Simulation summary

crystal  space group  case  theory  remark  result  lab value
Cl3 La1  P-3  -  HSE06  -  calculated width of the largest electronic gap close to E<sub>F</sub> 5.746 eV; calculated occupied-unoccupied gap 5.746 eV  Cl3 La1 (P63/m): band gap = 7.0 eV
K1 O3 Rb1 Sn2  R-3m  antimony incorporated on the tin sublattice (Sb<sub>Sn</sub>), ε<sub>biaxial</sub> = +1%, strain plane (0001) in the ordered-cell basis, Sb doping level 12.5%  LAK  -  calculated width of the largest electronic gap close to E<sub>F</sub> 1.213 eV; calculated occupied-unoccupied gap 0.000 eV  -
SnGeSiN4  Cc  In substituting for Sn, 1 in 4  PBE  -  calculated width of the largest electronic gap close to E<sub>F</sub> 1.488 eV; calculated occupied-unoccupied gap 0.000 eV  -
Ge2 Si1  P3m1  neutral germanium-on-silicon antisite defect (Ge<sub>Si</sub>) (site 4 of 4), periodic cell with 48 atoms  PBE0  -  calculated width of the largest electronic gap close to E<sub>F</sub> 1.460 eV; calculated occupied-unoccupied gap 1.460 eV  -
CaZn3O4  R3m  F substituting for O (site 2 of 4), 25% F  LDA  -  calculated width of the largest electronic gap close to E<sub>F</sub> 0.548 eV; calculated occupied-unoccupied gap 0.000 eV  -
Lu1 Na1 O2  I4<sub>1</sub>/amd  magnesium incorporated on the sodium sublattice (Mg<sub>Na</sub>), 1 of 8 replaced  PBE  -  calculated width of the largest electronic gap close to E<sub>F</sub> 3.753 eV; calculated occupied-unoccupied gap 0.000 eV  -
Cu2GaAlO4  P-3m1  under -1.2% of biaxial strain in the (0001) plane  HSE06  -  calculated width of the largest electronic gap close to E<sub>F</sub> 3.012 eV; calculated occupied-unoccupied gap 3.012 eV  unstrained CuAl0.5Ga0.5O2 (alloy, R-3m): band gap = 2.84 eV (optical absorption)
BiSbSTe2  R3m  -  HSE06@PBE  -  calculated width of the largest electronic gap close to E<sub>F</sub> 0.335 eV; calculated occupied-unoccupied gap 0.335 eV  -
ordered Si<sub>0.5</sub>Ge<sub>0.5</sub>  P2<sub>1</sub>  -  HSE06  -  calculated width of the largest electronic gap close to E<sub>F</sub> 1.103 eV; calculated occupied-unoccupied gap 1.103 eV  Si0.5Ge0.5 (alloy, amorphous): optical gap = 1.45 eV (film, hydrogenated a-Si,Ge:H, about 50 at.% Ge, glow discharge, Tauc plot)
Ca16 Cl31 S1  R3m  -  HSE06+D3(BJ)  -  calculated width of the largest electronic gap close to E<sub>F</sub> 4.614 eV; calculated occupied-unoccupied gap 1.716 eV; max. atomic spin moment m<sub>s</sub> 0.494 Bohr magnetons  -
S1 Se5 Sn3  P3m1  neutral sulfur-on-selenium antisite defect (S<sub>Se</sub>) (site 2 of 5), periodic cell with 36 atoms  PBE+D3(BJ)  -  calculated width of the largest electronic gap close to E<sub>F</sub> 0.516 eV; calculated occupied-unoccupied gap 0.516 eV  undoped S1 Se5 Sn3 (alloy, P-3m1): optical gap = 1.41 eV (300 K, piezoreflectance)
zinc-blende ZnS  F-43m  Se substituting for S, 1 in 16  PBEsol+D3(BJ)+U  -  calculated width of the largest electronic gap close to E<sub>F</sub> 2.257 eV; calculated occupied-unoccupied gap 2.257 eV  undoped ZnS (zinc blende, F-43m): band gap = 3.7 eV
Ga4SeS3  P3m1  under -2.4% of biaxial strain in the (0001) plane  PBE+D3(BJ)  -  calculated width of the largest electronic gap close to E<sub>F</sub> 1.643 eV; calculated occupied-unoccupied gap 1.643 eV  -
Cs1 Li1 O4 S1  P6<sub>3</sub>  neutral sulfur vacancy defect (v<sub>S</sub>), periodic cell with 28 atoms  PBE0@PBE  doubtful  calculated width of the largest electronic gap close to E<sub>F</sub> 3.590 eV  -
SnSi11  P-4m2  -  HSE06  -  calculated width of the largest electronic gap close to E<sub>F</sub> 0.860 eV; calculated occupied-unoccupied gap 0.860 eV  -
C2 Na2 Pd1  P-3m1  strontium incorporated on the sodium sublattice (Sr<sub>Na</sub>), 1 in every 12, with -1.2% equibiaxial strain parallel to (0001) in the ordered crystal's frame  PBE  -  calculated width of the largest electronic gap close to E<sub>F</sub> 0.912 eV; calculated occupied-unoccupied gap 0.000 eV  undoped C2 Na2 Pd1 (P-3m1): smallest direct gap = 2.09 eV (powder, diffuse reflectance)
triclinic ordered Si1.75Ge1.25N4  P1, No. 1  Ce replacing Ge (site 1 of 5), 1 in 5  r2SCAN  -  calculated width of the largest electronic gap close to E<sub>F</sub> 1.783 eV; calculated occupied-unoccupied gap 1.783 eV  -
Ge1 N4 Si1 Zn2  Pc  aluminum incorporated on the zinc sublattice (Al<sub>Zn</sub>) (site 2 of 2), doped with 12.5% aluminum  PBE+D3(BJ)  -  calculated width of the largest electronic gap close to E<sub>F</sub> 2.655 eV; calculated occupied-unoccupied gap 0.000 eV  -
Ge1 N2 O1 Si1  P1  antimony incorporated on the germanium sublattice (Sb<sub>Ge</sub>), 1 of 7 replaced  PBEsol  doubtful: it relaxed to a cell whose proportions differ from the given one's by over 8%  calculated width of the largest electronic gap close to E<sub>F</sub> 1.562 eV; calculated occupied-unoccupied gap 0.347 eV  -
γ-GaSe  R3m  (0001) biaxial strain, ε<sub>∥</sub> = +2%  r2SCAN+D3(BJ)-ATM  -  calculated width of the largest electronic gap close to E<sub>F</sub> 0.773 eV; calculated occupied-unoccupied gap 0.773 eV  unstrained GaSe (R3m): band gap = 2.1 eV (Photoluminescence)
Mo1 S4 Se2 W2  P3m1  -  HSE06  -  calculated width of the largest electronic gap close to E<sub>F</sub> 1.318 eV; calculated occupied-unoccupied gap 1.318 eV  -
SbSeI  Pnma  -  r2SCANh  -  calculated width of the largest electronic gap close to E<sub>F</sub> 2.049 eV; calculated occupied-unoccupied gap 2.049 eV  optical gap = 1.66 eV (single crystal, 300 K, optical transmission)
Sn3GeSi2N8  Pm  neutral Sn-on-Si antisite (site 1 of 2), 28-atom cell  HSE06@PBE  doubtful  calculated width of the largest electronic gap close to E<sub>F</sub> 2.243 eV  -
AlCl3  R-3c  neutral Al-on-Cl antisite, 32-atom cell  HSE06@PBE  -  calculated width of the largest electronic gap close to E<sub>F</sub> 2.730 eV; calculated occupied-unoccupied gap 2.730 eV  -
rock-salt PbTe  Fm-3m  neutral interstitial hydrogen (H<sub>i</sub>), periodic cell with 32 atoms  PBE  -  calculated width of the largest electronic gap close to E<sub>F</sub> 0.461 eV; calculated occupied-unoccupied gap 0.000 eV  undoped PbTe (Fm-3m): band gap = 0.3 eV (298 K)
ordered AlP<sub>0.2</sub>As<sub>0.8</sub>  Cm  tin incorporated on the arsenic sublattice (Sn<sub>As</sub>) (site 2 of 2), 1 of 12 replaced  PBE  -  calculated width of the largest electronic gap close to E<sub>F</sub> 0.840 eV; calculated occupied-unoccupied gap 0.000 eV  -
Ba2ZnGe2O7  P-421m  -  HSE06  -  calculated width of the largest electronic gap close to E<sub>F</sub> 5.020 eV; calculated occupied-unoccupied gap 5.020 eV  -
Ag2 Al1 Ga1 S4  I-4  neutral aluminum-on-gallium antisite defect (Al<sub>Ga</sub>), periodic cell with 32 atoms  r2SCAN+D4  -  calculated width of the largest electronic gap close to E<sub>F</sub> 2.123 eV; calculated occupied-unoccupied gap 2.123 eV  -
W3MoSe8  P-6m2  Cr substituting for W (site 2 of 2), 1 in 9  rev-vdW-DF2  doubtful  calculated width of the largest electronic gap close to E<sub>F</sub> 0.697 eV; calculated occupied-unoccupied gap 0.697 eV  -
N3 Sc2 Y1  Pmmm  lead incorporated on the yttrium sublattice (Pb<sub>Y</sub>), 1 of 4 replaced  PBEsol  -  calculated width of the largest electronic gap close to E<sub>F</sub> 0.354 eV; calculated occupied-unoccupied gap 0.000 eV  -
RbNa2BO3  Pmmn  -  HSE06+D3(BJ)  -  calculated width of the largest electronic gap close to E<sub>F</sub> 4.902 eV; calculated occupied-unoccupied gap 4.902 eV  -
As2 Ga5 In2 P5  R3m  -  r2SCAN+rVV10  -  calculated width of the largest electronic gap close to E<sub>F</sub> 1.171 eV; calculated occupied-unoccupied gap 1.171 eV  -